Formula	Space group	Functional	Result	lab value
rock-salt KCl	Fm-3m	HSE06+D3	lattice constant a 6.194 Å	a = 6.28 Å (298 K, x-ray diffraction)
chalcopyrite LiGaTe2	-	r2SCAN+D3	lattice constant a 6.317 Å; lattice constant c 11.759 Å	a = 6.338, c = 11.701 Å (chalcopyrite, 300 K, powder XRD)